DFT results

At the r2SCAN+U level, SrAcFeReO6 in P4/mmm, #123 shows a magnetic moment of 0.00 μB per atom. At the r2SCAN meta-GGA level, BaGa$_3$SbO$_5$ in P$\bar{1}$ shows a magnetic moment of 0.00 μB per atom. According to r2SCAN meta-GGA, TiCrSi$_2$ in Immm has a magnetic moment of 0.00 μB per atom. According to r2SCAN meta-GGA, KCo$_2$Te$_2$ in Cmmm has a magnetic moment of 0.00 μB per atom. According to r2SCAN+U, RbFeO$_2$ in Pbca has a magnetic moment of 0.00 μB per atom. At the r2SCAN+rVV10 level, BeGaSiP$_3$ in P3$_1$ shows a magnetic moment of 0.00 μB per atom. According to r2SCAN+rVV10, Fe$_2$SeS$_2$ in C2/c has a magnetic moment of 0.47 μB per atom. At the r2SCAN meta-GGA level, SrYO$_2$ in P2$_1$/m shows a magnetic moment of 0.01 μB per atom. At the r2SCAN+rVV10 level, ZrVTe$_4$ in P2/m shows a magnetic moment of 0.25 μB per atom. According to HSE06+D3, ScSbS$_3$ in P2$_1$/m has a magnetic moment of 0.00 μB per atom. According to r2SCAN meta-GGA, BaFe2Ge2 in I4/mmm has a magnetic moment of 0.00 μB per atom. According to r2SCAN meta-GGA, Ti2C in R-3m has a magnetic moment of 0.00 μB per atom. According to r2SCAN meta-GGA, Ba2TcO3 in Immm has a magnetic moment of 0.00 μB per atom. At the r2SCAN meta-GGA level, FeGe$_2$ in Fm$\bar{3}$m shows a magnetic moment of 0.00 μB per atom. At the r2SCAN meta-GGA level, hexagonal Fe$_3$Sn shows a magnetic moment of 2.00 μB per atom. Measurements on it find a saturation moment per atom of 1.7 μB (single crystal, 2 K, SQUID magnetometry). At the r2SCAN meta-GGA level, Pt$_2$Al$_3$Si in P4/nmm shows a magnetic moment of 0.00 μB per atom. At the r2SCAN meta-GGA level, YNiRuIrPdZn in Pm (remark: the magnetic order is undecided) shows a magnetic moment of 0.00 μB per atom. According to r2SCAN meta-GGA, Mn in I$\bar{4}$3m has a magnetic moment of 0.37 μB per atom. According to r2SCAN meta-GGA, BeB$_{10}$C$_4$ in C2 has a magnetic moment of 0.00 μB per atom. At the r2SCAN+rVV10 level, ZnIn$_2$SnO$_6$ in Pna2$_1$ shows a magnetic moment of 0.00 μB per atom. At the HSE06 hybrid DFT level, CsFeO$_2$ in P2$_1$2$_1$2$_1$ shows a magnetic moment of 0.00 μB per atom. According to r2SCAN meta-GGA, orthorhombic CuGeO$_3$ has a magnetic moment of 0.00 μB per atom. At the r2SCAN meta-GGA level, Na$_2$ZnSnO$_4$ in I$\bar{4}$2m shows a magnetic moment of 0.00 μB per atom. According to r2SCAN meta-GGA, V$_2$RuAg in I4/mmm has a magnetic moment of 0.00 μB per atom. According to r2SCAN+rVV10, LuY$_3$Cu$_4$Ge$_4$ in P6$_3$mc has a magnetic moment of 0.00 μB per atom. According to r2SCAN meta-GGA, Hf5Ti2B2 in Cmc21 has a magnetic moment of 0.00 μB per atom. At the r2SCAN meta-GGA level, Au2ScRuO6 in P-1 shows a magnetic moment of 0.01 μB per atom. At the r2SCAN+U level, CoSi(BO$_3$)$_2$ in R$\bar{3}$ (remark: the magnetic order is undecided) shows a magnetic moment of 0.30 μB per atom. According to B3LYP, HfTaN$_3$ in Cmcm has a magnetic moment of 0.00 μB per atom. At the r2SCAN meta-GGA level, HfTa2O7 in C2/c shows a magnetic moment of 0.00 μB per atom. According to r2SCAN+rVV10, PtSc2S4 in P-1 has a magnetic moment of 0.00 μB per atom. According to r2SCAN+rVV10, PtHf$_2$S$_5$ in P$\bar{1}$ has a magnetic moment of 0.00 μB per atom.